monoclinic Ga8Te3Se4S (Pm)
functional: DD-r2SCANH
calculated maximum gap around the Fermi energy: 1.699 eV
calculated occupied-unoccupied gap: 1.699 eV

Au5Ag4Ge (P4/mmm)
functional: PBEsol+D3(BJ)
electronic DOS in a window of about ±0.2 eV centered on the Fermi energy: 0.316 states/eV per atom

galena (PbS) (Fm-3m)
functional: r2SCAN-L
calculated maximum gap around the Fermi energy: 0.573 eV
calculated occupied-unoccupied gap: 0.573 eV
expt.: band gap = 0.42 eV (NaCl type, 300 K, direct)

monoclinic NiWO4 (P2/c)
functional: WC
remark: not the ground state
maximum atom-resolved spin moment: 1.564 μB
expt.: ordered moment = 2.25 μB (single crystal, for Ni, single-crystal neutron diffraction)

orthorhombic Zr3Pd3Zn2Al (Amm2), neutral palladium self-interstitial (Pd_{i}), 27-site supercell, all Δμ = 0 relative to the elemental phases
functional: DFT-PBEsol
remark: doubtful: it relaxed to a cell whose proportions differ from the given one's by over 8%
formation enthalpy: 1.18 eV

monoclinic AgHg2InS4 (Cm), (010)-oriented surface, thickness t = 6.2 Å
functional: DFT-PBEsol
electron affinity χ: 4.15 eV

monoclinic Hf2TiPtS8 (P2/m)
functional: rev-vdW-DF2
optical absorption threshold at 10 per micron: 1.056 eV
reflectivity at 589 nm: 43.96 %
refractive index at a wavelength of 589 nm: 4.382
k at 589 nm: 1.520
refractive index at a wavelength of 193 nm: 2.118
k at 193 nm: 1.624

AuAg2 (Immm)
functional: DFT-HSE06
electronic DOS in a window of about ±0.2 eV centered on the Fermi energy: 0.217 states/eV per atom
avg. Fermi velocity v_F: 14.27 10⁵ m/s

tetragonal TaAsO5 (P4/n)
functional: DFT-PBEsol
G_VRH: 62.96 GPa
VRH Young's modulus: 145.3 GPa
stiffness matrix element C11: 187.7 GPa
stiffness matrix element C12: -39.66 GPa
stiffness matrix element C13: 41.29 GPa

MoPt3Ni3 (P63/m), (0001) surface, 6.4 Å film
functional: DFT-HSE06
calculated electronic band gap: 0.00 eV

V7Ru (Im-3m), neutral Ru-on-V antisite (next to 8 V), 32-atom cell
functional: HISS
electronic DOS in a window of about ±0.4 eV centered on the Fermi energy: 0.922 states/eV per atom

stannite Cu2HgSiTe4 (I-42m), niobium substituting for mercury (Nb_{Hg}), substitution level 1/5
functional: optB88-vdW
remark: doubtful: the moment doesn't fit the electron count, so bands are partly filled on this k-mesh
total spin moment m_s of the cell: 0.779 μB
maximum atom-resolved spin moment: 0.717 μB